Computed values

crystal  space group  case  expt.  theory  ionization energy [eV]
KCo2Te2  Cmcm  (111) surface  -  r²SCAN  4.2
ordered Cs₀.₈₇₅Li₀.₁₂₅Sn(210) slab  Pa3̄, cubic  -  -  r²SCAN  2.0
Zr₂(CN₂)N₂(101̄0) slab  P6₃/mmc, hexagonal  -  -  r²SCAN  5.7
RbK₂P(111) slab  Fm3̄m, cubic  -  -  r²SCAN  1.8
calcium scandium oxide(130) slab  Cmcm, orthorhombic  -  -  r²SCAN  4.9
KFe₂Ge₃O₈(OH)₃(101̄0) slab  P6₃/m, hexagonal  -  -  r2SCAN+U  6.1
dimagnesium silicate(111) slab  Pbam, orthorhombic  -  -  r²SCAN  6.1
Be4Ni3Al5O16  C2/m  (111) surface  -  r²SCAN  5.9
Hg₃P₂I₂(011̄2) slab  R3̄m, rhombohedral  -  -  r2SCAN+rVV10  5.9
Cu2InGaS4  I-42m  (001) surface  -  r²SCAN  5.0
germanium(IV) oxide(201) slab  P2₁/c, monoclinic  -  -  r²SCAN  8.5
α-MnTe  P63/mmc  (20-23) surface  MnTe (P63mc): ionisation energy 5 eV (film, UPS work function plus XPS valence-band maximum)  r2SCAN+rVV10  4.8
CaPb(BO₃)₂(101̄4) slab  R3̄, rhombohedral  -  -  r²SCAN  6.6
nickelous oxide(100) slab  Fm3̄m, cubic  -  NiO (Fm-3m): ionisation energy 5.4 eV  r2SCAN+U  5.2
ordered Sr₀.₈Ca₀.₂O(001) slab  I4/m, tetragonal  -  -  r²SCAN  3.8
BaCI(0001) slab  P3̄m1, trigonal  -  -  r²SCAN  7.3
NaCaSb(110) slab  P4/nmm, tetragonal  -  -  r²SCAN  3.3
P2O5  Pmn21  (010) surface  -  r2SCAN+rVV10  9.8
LiBaLaTeS₂(100) slab  Pnma, orthorhombic  -  -  r²SCAN  5.0
Ba₂Ge(001) slab  Pnma, orthorhombic  -  -  r²SCAN  2.0
dimolybdenum trioxide(100) slab  Pbcn, orthorhombic  -  -  r²SCAN  4.3
Ca2SiO4  P-3m1  (10-10) surface  -  r²SCAN  4.8
cubic dicalcium silicide(111) slab  -  -  -  r²SCAN  2.9
beryllium silicon nitride(112̄0) slab  P3m1, trigonal  -  -  r²SCAN  5.6